First-principles data

Formula & Space group & Case & measured & Method & Remark & Result \\
\hline
hexagonal La$_2$O$_3$ & - & point defect N$_{\mathrm{O}}$ (4-fold site), 1 in 18 & undoped La2O3 (P-3m1): band gap = 6.0 eV (approximate) & HSE06 hybrid DFT & - & calculated widest gap near the Fermi level 3.694 eV; calculated gap between filled and empty levels 0.000 eV; net spin moment of the cell 1 μB; largest spin moment on one atom 0.730 μB \\
monoclinic Y$_3$In$_2$Al$_2$GaN$_8$ & Cm & - & - & HSE06@PBE & - & calculated widest gap near the Fermi level 2.451 eV; calculated gap between filled and empty levels 2.451 eV \\
trigonal Ga$_4$Te$_2$SeS & P3m1 & - & - & PBEsol+D3(BJ) & - & calculated widest gap near the Fermi level 0.444 eV; calculated gap between filled and empty levels 0.444 eV \\
trigonal MgZn$_2$O$_3$ & P3m1 & point defect N$_{\mathrm{O}}$ (site 3 of 6), 16.7% N & MgZn2O3 (alloy, P63mc): band gap = 3.99 eV (film, optical transmission) & r²SCAN0 & - & calculated widest gap near the Fermi level 0.495 eV; calculated gap between filled and empty levels 0.000 eV; net spin moment of the cell 1 μB; largest spin moment on one atom 0.734 μB \\
MoSeTe & P-6m2 & neutral Te-on-Se antisite, 24-atom cell & - & GGA-PBE & - & calculated widest gap near the Fermi level 0.628 eV; calculated gap between filled and empty levels 0.628 eV \\
rhombohedral LuBiAl$_2$O$_6$ & R3 & - & - & HSE06@PBE & - & calculated widest gap near the Fermi level 4.311 eV; calculated gap between filled and empty levels 4.311 eV \\
rhombohedral InAl$_3$O$_6$ & R3 & - & - & PBE+D3 & - & calculated widest gap near the Fermi level 3.506 eV; calculated gap between filled and empty levels 3.506 eV \\
monoclinic Te$_2$GeO$_6$ & P2$_1$/c & point defect F$_{\mathrm{O}}$ (site 1 of 3), 4.17% F & - & PBE+D3 & - & calculated widest gap near the Fermi level 1.880 eV; calculated gap between filled and empty levels 0.771 eV \\
monoclinic Al$_5$PAs$_4$ & Cm & point defect Zn$_{\mathrm{Al}}$ (site 1 of 5), 1 in 15 & - & GGA-PBE & - & calculated widest gap near the Fermi level 1.185 eV; calculated gap between filled and empty levels 0.000 eV \\
ordered AlTe$_{0.25}$Se$_{0.25}$S$_{0.5}$ & P3m1 & neutral missing aluminum atom (V$_\text{Al}$) (site 1 of 4), 32-atom cell & - & HSE06 hybrid DFT & - & calculated widest gap near the Fermi level 0.769 eV; calculated gap between filled and empty levels 0.000 eV; largest spin moment on one atom 0.091 μB \\
monoclinic HfZrSi$_2$O$_8$ & Cm & - & - & HSE06 hybrid DFT & - & calculated widest gap near the Fermi level 5.863 eV; calculated gap between filled and empty levels 5.863 eV \\
monoclinic Sn$_3$GeO$_8$ & C2/m & neutral point defect v$_{\mathrm{O}}$ (site 1 of 3), 36-atom cell & - & r²SCAN+D3(BJ)-ATM & - & calculated widest gap near the Fermi level 1.643 eV; calculated gap between filled and empty levels 1.643 eV \\
InGa2AlAs4 & P3m1 & - & - & PBE0 & - & calculated widest gap near the Fermi level 1.497 eV; calculated gap between filled and empty levels 1.497 eV \\
rhombohedral Al$_3$NO$_3$ & R-3m & - & - & HSE06 hybrid DFT & - & calculated widest gap near the Fermi level 5.775 eV; calculated gap between filled and empty levels 5.775 eV \\
MgGeN2 & P3m1 & neutral Mg vacancy, 36-atom cell & MgGeN2 (Pna21): band gap = 4.28 eV (film, optical transmittance) & HSE06@PBE & - & calculated widest gap near the Fermi level 1.185 eV; calculated gap between filled and empty levels 1.185 eV; largest spin moment on one atom 0.205 μB \\
orthorhombic SnGeSi$_2$O$_8$ & Cmm2 & - & - & HSE06@PBE & - & calculated widest gap near the Fermi level 4.373 eV; calculated gap between filled and empty levels 4.373 eV \\
orthorhombic MgCd$_2$ZnS$_2$O$_2$ & Amm2 & point defect P$_{\mathrm{S}}$ (next to 2 Zn), 1 in 8 & - & DFT-LDA & doubtful: the moment doesn't fit the electron count, so bands are partly filled on this k-mesh & calculated widest gap near the Fermi level 0.639 eV; calculated gap between filled and empty levels 0.000 eV \\
cubic SrTiO$_3$ & - & point defect Ni$_{\mathrm{Ti}}$, 1 in 8 & undoped SrTiO3 (Pm-3m): band gap = 3.2 eV (298 K) & HSE03 & - & calculated widest gap near the Fermi level 1.588 eV; calculated gap between filled and empty levels 1.588 eV \\
rhombohedral ScInGaAlO$_6$ & R3 & - & - & HSE03 & - & calculated widest gap near the Fermi level 4.532 eV; calculated gap between filled and empty levels 4.532 eV \\
trigonal CdZn$_2$Te$_3$ & P3m1 & neutral point defect Zn$_{\mathrm{Cd}}$, 24-atom cell & - & vdW-DF-C09 & - & calculated widest gap near the Fermi level 0.886 eV; calculated gap between filled and empty levels 0.886 eV \\
Mo2SSeTe2 & No. 156 & - & - & PBE0 & - & calculated widest gap near the Fermi level 1.666 eV; calculated gap between filled and empty levels 1.666 eV \\
rhombohedral K$_2$LiAlH$_6$ & R-3m & - & - & GGA-PBEsol & - & calculated widest gap near the Fermi level 2.345 eV; calculated gap between filled and empty levels 2.345 eV \\
monoclinic GeSi$_2$O$_6$ & C2 & point defect Al$_{\mathrm{Si}}$, 12.5% Al & - & AM05 & - & calculated widest gap near the Fermi level 4.258 eV; calculated gap between filled and empty levels 0.017 eV \\
rhombohedral MgZnO$_2$ & R-3m & neutral point defect v$_{\mathrm{O}}$, 28-atom cell & Mg0.5Zn0.5O (alloy): band gap = 4.5 eV (film, metastable solid solution) & PBE0@PBE & - & calculated widest gap near the Fermi level 4.278 eV; calculated gap between filled and empty levels 4.278 eV \\
orthorhombic SiSe2 & Ibam & neutral Se vacancy, 36-atom cell & undoped SiSe2 (phase not stated): band gap = 2.4 eV & HSE06@PBE & - & calculated widest gap near the Fermi level 2.594 eV; calculated gap between filled and empty levels 2.594 eV \\
orthorhombic ZnSiO$_3$ & Imm2 & - & - & r2SCAN meta-GGA & - & calculated widest gap near the Fermi level 3.257 eV; calculated gap between filled and empty levels 3.257 eV \\
galena (PbS) & Fm-3m & - & band gap = 0.42 eV (300 K) & HSE06 hybrid DFT & - & calculated widest gap near the Fermi level 0.791 eV; calculated gap between filled and empty levels 0.791 eV \\
trigonal CdZn$_3$O$_4$ & P3m1 & - & CdZn3O4 (alloy, P63mc): band gap = 2.46 eV (film, near-band-edge luminescence) & HSEsol & - & calculated widest gap near the Fermi level 1.549 eV; calculated gap between filled and empty levels 1.549 eV \\
orthorhombic HfTiZr$_2$O$_8$ & Fmm2 & point defect H$_{\mathrm{O}}$ (4-fold site), 1 in 16 & - & r²SCAN+D3(BJ)-ATM & - & calculated widest gap near the Fermi level 3.183 eV; calculated gap between filled and empty levels 0.547 eV \\
trigonal BeMgO$_2$ & P3m1 & neutral point defect Be$_{\mathrm{Mg}}$, 36-atom cell & - & HSE06@PBE & - & calculated widest gap near the Fermi level 6.101 eV; calculated gap between filled and empty levels 6.101 eV \\
rhombohedral AlGaO$_3$ & R3c & point defect Si$_{\mathrm{Al}}$, 12.5% Si & AlGaO3 (alloy, R-3c): band gap = 6.45 eV (film, XPS energy-loss onset) & DFT-LDA & - & calculated widest gap near the Fermi level 3.919 eV; calculated gap between filled and empty levels 0.000 eV \\
cubic BAl$_3$N$_4$ & P-43m & point defect Hg$_{\mathrm{B}}$, 1 in 4 & - & HSEsol & - & calculated widest gap near the Fermi level 4.074 eV; calculated gap between filled and empty levels 0.000 eV \\